Simulation summary

As3Ga5PSb (R3m); r2SCAN meta-GGA; volume 23 A^3/atom
PtSeTe (P21/m), substitutional P impurity at the Te site, 25% P-doped; LAK (remark: doubtful: it relaxed to a cell whose proportions differ from the given one's by over 8%); density of states within about 0.4 eV of the Fermi energy 0.229 states/eV per atom
Hg7MnS8 (P-4m2), far configuration; TM; computed occupied-unoccupied gap 0.000 eV
Cl2Cu2O5Te2 (P-4); r2SCAN meta-GGA (remark: not the ground state); a-axis lattice constant 7.693 Å; unit-cell edge length c 6.324 Å; vs measured: a = 7.591, c = 6.318 Å (25 K, Rietveld refinement of powder neutron diffraction)
Cu3Ga2Sc(10-10) (P63/mmc), 10.7 Å thick; HSE06 hybrid DFT; computed band gap 0.0 eV
cubic CZr, substitutional S impurity at the C site, 1 out of 16; DFT (PBEsol); density of states within about 0.4 eV of the Fermi energy 0.201 states/eV per atom
O4TiW (Pmc21), substitutional F impurity at the O site (next to 2 W), 1 out of 16; MS-PBEl (remark: doubtful: the average over energy may be far from the value at the Fermi level itself, and can even change the other way); density of states within about 0.4 eV of the Fermi energy 0.329 states/eV per atom
KRhSe2 (R3m); PBEsol+DMFT; long-time d-shell moment in the paramagnet (maximum over sites) 0.046 Bohr magnetons; max. instantaneous d moment 1.164 Bohr magnetons
Sn2Se3Te (Pm), sheet, 1 layer; rVV10; cleavage energy E_cl 0.4 J/m^2
Ag3Ti2(100) (P4/nmm), 6.7 Å thick; SevenNet-0 (machine-learned potential); specific surface energy 1.2 J/m^2
Al2BaPt2(101) (I4/mmm), 8.0 Å thick; WC (remark: doubtful); density of states within about 0.2 eV of the Fermi energy 0.662 states/eV per atom
ordered Hg0.5Zn0.5S (P-4m2), substitutional P impurity at the S site, 1 out of 16; vdW-DF3-opt1 (remark: doubtful: it includes the strain energy of another functional's geometry); energy of substitution 1.8 eV